Calculated properties

Compound	Space group	Case	Functional	Remark	Result	observed
GaAlNSb	Cc	-	hybrid DFT (HSE06)	-	shortest distance between two atoms 1.932 Å	-
Hf3Cr2C2N3	R3m	S substituting for N (site 1 of 3), 1 in 12	DFT (r2SCAN)	doubtful	net spin moment of the cell 17.91 μB	-
α-zinc orthovanadate	-	Zn-site Cu (Cu_Zn) (site 1 of 2), 1 in 6	hybrid DFT (HSE06)	-	calculated widest gap near the Fermi level 3.578 eV; calculated gap between filled and empty levels 3.578 eV; net spin moment of the cell 1 μB; largest spin moment on one atom 0.769 μB	undoped Zn3V2O8 (Cmce): band gap 2.96 eV (powder, UV-vis absorption edge with integrating sphere)
Rb4Cd4O2SeS3	P1	-	DFT (r2SCAN)	-	energy of formation -1.18 eV/atom	-
RbSrSb	P4/nmm	Sb-site Si (Si_Sb), 1 in 8	AM05	doubtful	calculated widest gap near the Fermi level 0.650 eV	-
RbCrSe2	R-3m	(11-20) surface, 7.6 Å film	DFT (PBEsol)	-	largest spin moment on one atom 3.048 μB	-
BaPtGa2	R-3m	(11-20) surface plane, 6.4 Å film	DFT (r2SCAN)	doubtful	density of states within about 0.2 eV of the Fermi level 0.861 states/eV per atom	-
CdHgZn2Te4	Amm2	Hg-site In (In_Hg), 1 in 4	DFT (r2SCAN)	-	lattice constant a 4.479 Å; lattice constant b 8.937 Å; lattice constant c 12.86 Å; mean distance from the doped site to its 4 nearest neighbours 2.916 Å; change in volume per atom 1.131 %	-